| crystal | space group | case | theory | result | experimental value |
|---|---|---|---|---|---|
| ReCoOsB2 | Imm2 | - | DFT-r2SCAN | bulk modulus 376 GPa | - |
| potassium lithium bismuth iodide (KLi4BiI2) | #160 | - | r²SCAN+rVV10 | enthalpy of formation -1.00 eV per atom | - |
| Li3Ni2SbO6 | #12 | - | DFT-r2SCAN | net magnetic moment μ 0.00 Bohr magnetons per atom | - |
| europium nickel aluminum silicide (EuNiAl4Si2) | #123 | - | DFT-r2SCAN | net magnetic moment μ 0.86 Bohr magnetons per atom | - |
| sodium barium phosphide (NaBaP) | #194 | - | r²SCAN+rVV10 | atomic volume 28.1 Å^3/atom | NaBaP (P-62m): volume 28.37 Å³/atom (diffraction) |
| Cs-Au-Pb compound Cs3AuPb5 | #194 | - | DFT-HSE06 | calculated smallest direct gap 1.22 eV | - |
| potassium thallium chloride (KTlCl2) | #227 | - | DFT-HSE06 | calculated energy gap 4.80 eV | - |
| copper dichromate | #5 | - | r²SCAN+U | net magnetic moment μ 0.00 Bohr magnetons per atom | - |
| lithium manganese phosphide (LiMnP) | #62 | double counting: following, kelvin: 600 | PBEsol+DMFT at 600 K | relative DMFT spectral weight of the magnetic ions at the poorer gap edge (taken as 0 for no gap or a gap set by a wide band) 49 % | - |
| Ti-Nb compound TiNb | #227 | - | DFT-PBE | shear elastic modulus 22 GPa; elastic modulus 62 GPa | Ti0.5Nb0.5 (alloy, Im-3m): Young's modulus 85 GPa (polycrystal, annealed 800 °C and water quenched) |
| cesium magnesium chloride (Cs3Mg2Cl7) | #139 | - | DFT-PBE | theoretical density 3.18 g cm⁻³; E_compound − E_competing phases 22 meV atom⁻¹; cohesive energy 3.25 eV per atom | - |
| Lu4O5S | #11 | - | DFT-r2SCAN | atomic volume 14.0 Å^3/atom | - |
| rubidium cadmium bromide | #62 | - | r²SCAN+rVV10 | enthalpy of formation -1.46 eV per atom | formation enthalpy -727 kJ/mol (by solution calorimetry) |
| Eu4As2O | I4/mmm | - | r²SCAN+rVV10 | theoretical density 7.32 g cm⁻³; E_compound − E_competing phases 3 meV atom⁻¹; cohesive energy 4.55 eV per atom; density of states at the Fermi level 0.09 per eV per atom | - |
| Rb4BaAs2 | Pnma | - | r²SCAN+rVV10 | enthalpy of formation -0.63 eV per atom | - |
| tantalum ditelluride | #12 | - | r²SCAN+rVV10 | theoretical density 9.09 g cm⁻³; E_compound − E_competing phases 20 meV atom⁻¹; cohesive energy 4.86 eV per atom; density of states at the Fermi level 0.45 per eV per atom | TaTe2 (monoclinic, C2/m): density 9.4 g/cm³ (298 K) |